compound; symmetry; case; experimental value; method; remark; result
tetragonal YAgOS; I-4m2; -; -; PBEsol; -; mean atomic volume 17.6 Å^3/atom
CoNiO4; -; ultrathin sheet, uniaxial strain of +2% parallel to the shortest primitive vector; -; WC; -; net spin moment 0.16 μB/atom
ScZr2V; Pmm2; -; -; PET-OMat-S (machine-learned potential); -; mean atomic volume 21.2 Å^3/atom
M-YTaO4; C2/c; -; -; PBE; -; relative energy vs. the P-4m2 polymorph -230.3 meV per atom
orthorhombic Fe3CoNi8; Pmmm; -; -; r2SCAN; -; mean atomic volume 10.9 Å^3/atom
zinc-blende HgSe; F-43m; -; shear modulus = 14.8 GPa (isotropic average of measured elastic constants), C11 = 59.5 GPa (300 K, 10 MHz ultrasonic pulse-echo), C12 = 51.9 GPa, C44 = 23 GPa (single crystal), Poisson's ratio = 0.361 (isotropic average of measured elastic constants); SevenNet-0+D3(BJ) (machine-learned potential); -; "G_VRH 7.65 GPa; Young's modulus (Voigt–Reuss–Hill average) 21.79 GPa; elastic modulus C11 53.44 GPa; elastic modulus C12 45.39 GPa; elastic modulus C44 11.73 GPa; VRH Poisson's ratio 0.424"
trigonal PdWS3Se; P3m1; -; -; PBEsol; -; theoretical band gap 0.00 eV
tetragonal KMgScN2; P-4m2; -; -; r2SCAN; without LO-TO splitting; top zone-centre optical mode 507 1/cm